Computed values

- BiTe (Fm-3m), on the lattice of InTe: HSE06 (remark: without LO-TO splitting) maximum zone-center phonon frequency (no LO-TO splitting) 123 cm⁻¹; vs experiment: BiTe (P-3m1): highest zone-centre phonon = 128 cm⁻¹ (film, Raman at room temperature)
- BaNi2Si (R-3m): r2SCAN+rVV10 heat of formation -0.44 eV per atom
- LaHBrI (R3m), at 0.5 GPa: r2SCAN+D3(BJ) V/N 27.2 Å³ per atom
- LuAsTe (P4/nmm): BEEF-vdW frequency of the lowest Γ-point optical mode (negative values denote imaginary frequencies) 48.02 cm⁻¹
- CoPtCu (P4/nmm): PBEsol heat of formation -0.06 eV per atom
- Mg4ZnO5 (I4/m): HSE06+BSE 589 nm refractive index with excitonic contributions included 1.858
- PdCd (P4/mmm): r2SCAN+D3(BJ)-ATM density of states N(E) averaged over approximately EF ± 0.2 eV 0.245 states/eV per atom, mean carrier speed at the Fermi energy 11.24 10⁵ m/s, Drude ħω_p (rms average over x, y and z) 7.249 eV, intraband plasma energy for polarisation parallel to the basal plane 6.380 eV, Drude plasma energy ħω_p along the c axis 8.732 eV, mean ρ0 × λ over crystal directions 11.64 10⁻¹⁶ Ω m²
- RbAlBr6 (P1): LDA (remark: doubtful) electron effective mass m* 1.77 m0
- BaAg2GeS2Te2 (C2): HISS+SOC calculated lowest direct bandgap 1.573 eV, hole conductivity effective mass (directional harmonic mean) 0.461 m0
- GePb2 (P3m1): r2SCAN density of states N(E) averaged over approximately EF ± 0.4 eV 0.262 states/eV per atom
- AlBN2 (Pmn2_1), at 16 GPa: DD-RSH-CAM calculated lowest direct bandgap 7.017 eV
- Ta2GaC MAX phase (P63/mmc), +2.4% uniaxial strain along [1-100]: r2SCAN V/N 14.3 Å³ per atom
- BaMgSb (I4/mmm): PBEsol density of states N(E) averaged over approximately EF ± 0.2 eV 0.219 states/eV per atom, isotropic shear modulus μ (Hill approximation) 23.36 GPa, Young's modulus (Voigt–Reuss–Hill average) 57.32 GPa, single-crystal elastic constant C11 65.41 GPa, single-crystal elastic constant C12 32.81 GPa, single-crystal elastic constant C13 12.45 GPa
- Ta6NiPt3 (Amm2), +0.75% biaxial strain in the (100) plane: PBEsol calculated bandgap energy 0.00 eV
- K2HfTeO6 (Fm-3m): r2SCAN electron effective mass m* 0.43 m0
- Sc2NbVO7 (Cm): r2SCAN heat of formation -3.25 eV per atom
- AlGaP2O8 (Cm): DD-r2SCANH+SOC calculated bandgap energy 7.81 eV
- Cu3AsS2Se2 (C2): PBEsol density of states N(E) averaged over approximately EF ± 0.2 eV 0.275 states/eV per atom
- Mg6SnS8 (Fm-3m): LDA hole conductivity effective mass (directional harmonic mean) 0.771 m0
- PtNi2Al (I-4m2): r2SCAN+rVV10 (remark: doubtful: it includes the strain energy of another functional's geometry) heat of formation -0.55 eV per atom
- PtNiSi (P4/nmm): HISS+SOC density of states N(E) averaged over approximately EF ± 0.2 eV 0.076 states/eV per atom
- TlAlNP (Pmc21): LDA (remark: doubtful: it includes the strain energy of another functional's geometry) heat of formation -0.30 eV per atom
- Mg4SnS4Te (R3m): optB86b-vdW (remark: doubtful: it includes the strain energy of another functional's geometry) heat of formation -1.24 eV per atom
- CaSc2TiO6 (R-3): HSE06 frequency of the lowest Γ-point optical mode (negative values denote imaginary frequencies) 163.6 cm⁻¹